Simulation summary

Crystal; Space group; Case; Method; Remark; Result; measured
Rb2NaFeBr6; Fm-3m; on the lattice of Cs2NaFeBr6; r2SCAN; -; maximum atom-resolved spin moment 4.009 μB; -
chromium chloride (CrCl2); #36; -; r2SCAN+D3(BJ); "not the ground state; doubtful: two programs disagree under rVV10"; maximum atom-resolved spin moment 3.593 μB; CrCl2 (Pnnm): ordered moment 3.68 μB (for Cr, 4.2 K)
CuAs2O4; #135; -; r2SCAN; -; maximum atom-resolved spin moment 0.674 μB; -
lanthanum nickel platinum oxide (La4Ni3PtO10); #2; under biaxial strain of -3% in the (001) plane, other dimensions fixed; HSEsol; -; maximum atom-resolved spin moment 1.694 μB; -
vanadium selenide (VSe); #194; (0001) biaxial strain, ε = -1%; HSE06; not the ground state; "maximum atom-resolved spin moment 2.730 μB; strain energy 1.876 meV per atom; ⟨σ_∥⟩ (tension positive) -1.560 GPa"; -
calcium aluminum chromium fluoride (Ca2AlCrF10); #2; -; PBEsol; -; maximum atom-resolved spin moment 2.785 μB; -
Gd2CN2O2; #164; -; r2SCAN; -; maximum atom-resolved spin moment 6.849 μB; -
NdSH; #129; -; HSE06; -; maximum atom-resolved spin moment 2.842 μB; -
B2 PuS; -; -; HSEsol; -; maximum atom-resolved spin moment 5.660 μB; -
Hf2VSSe5; #156; -; sX-LDA; -; maximum atom-resolved spin moment 2.130 μB; -
magnesium vanadium oxide (MgV2O5); #63; strained +3.38% in shear between [001] and [100]; r2SCAN; -; "maximum atom-resolved spin moment 1.023 μB; strain energy 3.995 meV per atom; τ_shear 2.986 GPa"; -
NiMnSb2O8; #65; -; LDA; -; maximum atom-resolved spin moment 2.603 μB; -
silver sodium vanadium fluoride (AgNaVF6); #216; -; HSE06; -; maximum atom-resolved spin moment 1.020 μB; -
Ba2MnSe4; Fmmm; -1% uniaxial strain along [100]; PBEsol; not the ground state; "maximum atom-resolved spin moment 2.938 μB; strain energy 0.386 meV per atom; σ (uniaxial, tension positive) -0.607 GPa"; -
magnesium molybdenum oxide (Mg2MoO4); #15; -; BEEF-vdW; -; maximum atom-resolved spin moment 1.608 μB; -
ZnMn4Se2Te3; #119; -; r2SCAN; -; maximum atom-resolved spin moment 4.484 μB; -
β-oxygen (O); -; at p = 1.5 GPa; HSE06+D3; -; maximum atom-resolved spin moment 0.832 μB; -
BaNiO2; P3121; spins parallel; r2SCAN; -; maximum atom-resolved spin moment 1.459 μB; -
cobalt bismuth oxide (Co2BiO6); #162; -; HSE06; -; maximum atom-resolved spin moment 0.273 μB; -
strontium copper fluoride (Sr2CuF6); #64; -; HSE06; -; maximum atom-resolved spin moment 0.804 μB; -
lanthanum chromium aluminum oxide (La2CrAlO6); #123; -; HSE06; not the ground state; maximum atom-resolved spin moment 2.496 μB; -
Pb2CoTeO6; #148; -; r2SCAN; -; maximum atom-resolved spin moment 2.695 μB; Pb2CoTeO6 (P21/c): ordered moment 2.43 μB (for Co, at 5 K, by neutron diffraction, on a powder)
AgMn2GaTe4; I-42m; on the lattice of AgCd2GaTe4; HSE06; -; maximum atom-resolved spin moment 4.509 μB; -
ruthenium gallium oxide (RuGaO3); #148; -; HSE06; -; maximum atom-resolved spin moment 0.889 μB; -
HgNiC4N4S4; #82; -; r2SCAN; -; maximum atom-resolved spin moment 1.616 μB; -
manganese iridium rhodium sulfide (Mn3IrRhS8); #8; at p = 4 GPa; HSEsol; -; maximum atom-resolved spin moment 4.425 μB; -
EuFCl; P4/nmm; +2% uniaxial strain along [001]; PBEsol+SOC; -; "maximum atom-resolved spin moment 6.639 μB; largest absolute orbital contribution to an atom's magnetic moment 0.056 μB"; -
cesium lithium titanium chloride (Cs2LiTiCl6); #164; -; HSE06; -; maximum atom-resolved spin moment 0.868 μB; -
calcium manganese oxide (CaMnO2); #123; parallel spin alignment; HSE06; -; maximum atom-resolved spin moment 3.450 μB; -
cesium sodium samarium chloride (Cs2NaSmCl6); #225; at p = 6 GPa; PBEsol+SOC; -; "maximum atom-resolved spin moment 4.948 μB; largest absolute orbital contribution to an atom's magnetic moment 2.404 μB"; -
magnesium zinc vanadium oxide (Mg3ZnV2O8); #166; uniaxial strain ∥ [0001]: -1.2%; HSE06; -; maximum atom-resolved spin moment 1.092 μB; -
iron nitride (Fe3N8); #166; UUD spin structure; PBEsol+SOC; -; "maximum atom-resolved spin moment 1.032 μB; largest absolute orbital contribution to an atom's magnetic moment 0.050 μB; total energy with respect to the ferromagnetically initialised state 49.20 meV per Fe atom"; -